Simulation summary

- MgZn3Be4Te8 (P-4): DFT-HSE06 calculated energy gap including spin-orbit interaction 2.50 eV, density 5.11 g/cc, formation energy with respect to competing phases 23 meV atom⁻¹
- Pb2FeNbO6 (I4mm): r2SCAN+U volume per atom 13.5 A^3/atom
- Ta2WMo3N2 (P4mm), spin-orbit: if heavy: the bands' velocities (r2SCAN, with PBEsol's spin-orbit correction) ħω_p (r2SCAN, incl. any SOC correction) 4.61 eV
- LiCaVO4 (I-4): DFT-r2SCAN density 3.14 g/cc, cohesive energy per atom 5.65 eV/atom
- beta-arsenic tritelluride (R-3m), temperature: 300: Boltzmann equation in r2SCAN+rVV10 mean relative spectral width of the phonon modes at 300 K from Boltzmann transport theory at the r²SCAN level 36.84 %
- LuCu6Ta7O22 (C2), (11-2) face: DFT-r2SCAN (remark: perhaps lowered by a distortion) specific surface energy 1.15 J/m²
- Bi2Te3 (bismuth(III) telluride) (P-3m1): vdW-DF-cx volume per atom 34.8 A^3/atom [lab value: Bi2Te3 (R-3m): volume 33.95 Å³/atom (diffraction)]
- CuMg4O5 (C2): r2SCAN+U shear modulus 104 GPa, modulus of elasticity in tension 259 GPa
- MgB4 (magnesium tetraboride) (Pnma): DFT-r2SCAN density 2.53 g/cc, formation energy with respect to competing phases -5 meV atom⁻¹, cohesive energy per atom 5.45 eV/atom [lab value: density 2.495 g/cm³ (pycnometry)]
- Co5Te8 (P-3m1), (0001) face: DFT-r2SCAN specific surface energy 0.38 J/m²
- Nb4As3Se (P-6m2), (40-41) face: DFT-r2SCAN specific surface energy 1.78 J/m²
- Cu7MgGe8O24 (P2/m): r2SCAN, from the elastic constants polycrystalline longitudinal sound velocity 4.20 km/s, transverse elastic wave velocity v_t of the polycrystalline material 2.47 km/s, θ_D from the elastic constants C_ij 307 K
- Cu3In (I4/mmm): r2SCAN+rVV10, from the Fermi surface mean plasma frequency 9.31 eV
- SmLu2Bi3 (P-3m1): DFT-r2SCAN E_form -1.00 eV/atom
- MnSnGeO6 (Pna2_1): r2SCAN+U E_form -1.87 eV/atom
- tetragonal bismuth oxide iodide: r2SCAN+rVV10 density 7.94 g/cc, formation energy with respect to competing phases -45 meV atom⁻¹, cohesive energy per atom 3.38 eV/atom [lab value: density 7.922 g/cm³ (tetragonal, 298 K)]
- CaZnBi2 (I4/mmm): r2SCAN+rVV10 shear modulus 20 GPa, modulus of elasticity in tension 52 GPa
- Mg2HgCdS4 (P-42m), temperature: 300: DFT-r2SCAN κ_L along c at 300 K (r2SCAN-BTE) 2.40 W/(m K)
- CsRbK2Pd2P4 (Amm2): r2SCAN+rVV10 E_form -0.65 eV/atom
- DyPaNi2B8 (Pmc21), (121) surface, no spin: DFT-r2SCAN specific surface energy 1.98 J/m²
- Sb2Te3 (antimony(III) telluride) (P6_3mc): r2SCAN+rVV10 net magnetic moment μ 0.00 μ_B/atom
- Pt5SbTe2 (I4/mmm): r2SCAN+D4 bulk modulus 66 GPa
- DyGaAl (P6_3/mmc), (11-24) face: DFT-r2SCAN electron work function 3.65 eV
- SrLaY3Ge3O13 (P6_3), (10-12) face: DFT-r2SCAN specific surface energy 0.98 J/m²
- Cs2AuPO4 (C2/m): DFT-r2SCAN volume per atom 25.2 A^3/atom
- Pd4Be7Si (P-3m1), spin-orbit: if heavy: DFT-r2SCAN logarithmic average phonon frequency ω_log 17.9 meV, r2SCAN London penetration depth λ_L in the clean limit, including any SOC correction 53 nm, clean-limit coherence length (r2SCAN, with any SOC correction) 472 nm, superconducting gap variation across the Fermi surface (r2SCAN, SOC-corrected where applicable) 59 %, λ⟨ω²⟩ (r2SCAN, with any SOC correction) 619 meV²
- wurtzite AlSb (P63mc), start: r²SCAN: GW (G0W0 from r2SCAN) calculated band gap 1.90 eV [lab value: AlSb (phase not stated): band gap 1.6 eV (indirect, conduction minimum near X)]
- spinel zinc indate (Fd-3m): DFT-r2SCAN net magnetic moment μ 0.00 μ_B/atom
- Cs2HgZn2SiTe6 (C2/c): DFT-HSE06 calculated band gap 1.61 eV
- beta-magnesium molybdate: r2SCAN+U E_form -2.40 eV/atom [lab value: formation enthalpy -329.9 kcal/mol, or -2.384 eV/atom (298 K)]
- MgAl8O12(NO3)2 (P-3): r2SCAN+rVV10 net magnetic moment μ 0.00 μ_B/atom
- LiSrAlSb2 (P2/m), (11-1) face: DFT-r2SCAN ionization energy 3.97 eV